Simulation summary

## Cs3Fe2Cl9 (No. 164)
r2SCAN+U+rVV10 results
volume: 27.5 Å³/atom
experimental value: Cs3Fe2Cl9 (P63/mmc): volume = 28.79 Å³/atom (diffraction)

## Li16Mn7NbTe8O48 (No. 1)
r2SCAN+U results
volume: 9.6 Å³/atom

## U2C2Se (No. 164)
r2SCAN+rVV10 results
volume: 17.8 Å³/atom

## La3YO6 (No. 148)
r2SCAN meta-GGA results
volume: 17.5 Å³/atom